Calculated properties

| Compound | Space group | Method | Remark | Result | measured |
|---|---|---|---|---|---|
| SrCuIO6 | R3 | r2SCAN meta-GGA | the magnetic order is undecided | highest magnetic moment on any atom 1.01 μB; volume magnetization μ_0M 0.00 T; energetic preference for ferromagnetism over the lowest-lying alternative ordering 0.0 meV per magnetic atom | - |
| Ca2GaTaO6 | P21/c | r2SCAN meta-GGA | - | magnetic moment per atom 0.00 μB/atom | - |
| Fe2IBr3 | Pm | r²SCAN+rVV10 | - | cell volume per atom 26.8 Å³/atom | - |
| PbSnSeS | Pmc21 | r²SCAN+rVV10 | - | cell volume per atom 26.5 Å³/atom | - |
| K2InCl4F | P4/mmm | HSE06 hybrid DFT | - | calculated smallest direct band-gap energy E_g,dir 4.91 eV | - |
| Co2C | P42/mnm | DFT (PBE) | - | cell volume per atom 9.3 Å³/atom | Co2C (Pnnm): volume = 9.38 Å³/atom (diffraction) |
| Hf2PoBr6 | C2/m | HSE06 hybrid DFT | - | calculated smallest direct band-gap energy E_g,dir 1.83 eV | - |
| strontium diarsenate | C2/m | r²SCAN+rVV10 | - | enthalpy of formation -2.28 eV per atom | - |
| KLiMgCl4 | I-4 | r²SCAN+rVV10 | - | magnetic moment per atom 0.00 μB/atom | - |
| BaCu2SnSe4 | Ama2 | r²SCAN+rVV10 | - | magnetic moment per atom 0.00 μB/atom | - |
| Pd2SeS2Cl | C2/m | r²SCAN+rVV10 | - | cell volume per atom 20.2 Å³/atom | - |
| Rb3Bi2Br9 | C2 | r²SCAN+rVV10 | - | enthalpy of formation -1.32 eV per atom | - |